DFT results

Q: What does DFT-PBEsol give for Ta$_2$Ni$_4$Al$_3$Ge$_3$ (I4/mmm)?
A: The lowest ω$_{opt}$(Γ) (< 0 if imaginary) is 71.47 cm^-1.

Q: What does GFN1-xTB (tight binding) give for In$_6$As$_5$N (P31m) (+1% equibiaxial strain in (10$\bar{1}$0), other strain components zero)?
A: The lowest ω$_{opt}$(Γ) (< 0 if imaginary) is 23.52 cm^-1.

Q: What does PET-OMat-S (machine-learned potential) give for Mg$_4$SnS$_4$Te (R3m) (constrained to the Cd$_4$SnS$_4$Te lattice)?
A: The lowest ω$_{opt}$(Γ) (< 0 if imaginary) is 19.53 cm^-1.

Task: estimate the DFT-PBEsol result for C38-type MnAlGe (pressurized to 5 GPa).
Answer: lowest ω$_{opt}$(Γ) (< 0 if imaginary) 130.4 cm^-1

Task: estimate the DFT-PBEsol result for Cu$_2$Te (P6$_3$/mmc).
Answer: lowest ω$_{opt}$(Γ) (< 0 if imaginary) -30.13 cm^-1

Q: What does DFT-PBEsol give for Zr$_3$N$_2$ (R$\bar{3}$m) (uniaxial strain ε = +2.4% along [1$\bar{1}$00])?
A: The lowest ω$_{opt}$(Γ) (< 0 if imaginary) is 90.49 cm^-1.

Q: What does PET-OMat-S (machine-learned potential) give for TiTaNb$_2$ (F$\bar{4}$3m)?
A: The lowest ω$_{opt}$(Γ) (< 0 if imaginary) is 87.73 cm^-1.

Task: estimate the r2SCAN+D3(BJ) result for 1T-SnSe$_2$ (P$\bar{3}$m1) (uniaxial strain ε = +1.5% along [11$\bar{2}$0]).
Answer: lowest ω$_{opt}$(Γ) (< 0 if imaginary) 122.1 cm^-1, lattice thermal conductivity at room temperature, averaged over x, y and z 6.631 W m⁻¹ K⁻¹, 300 K lattice thermal conductivity (LTC) transverse to the c axis 9.203 W m⁻¹ K⁻¹ and Tr(κ$_L$)/3 at room temperature with zero isotopic mass variance 6.750 W m⁻¹ K⁻¹
When unstrained SnSe2 (P-3m1) is measured, the thermal conductivity is 0.9 W/(m K) (single crystal, along c, 300 K, laser flash) and the thermal conductivity is 6.9 W/(m K) (single crystal, in the basal plane, 300 K, laser flash).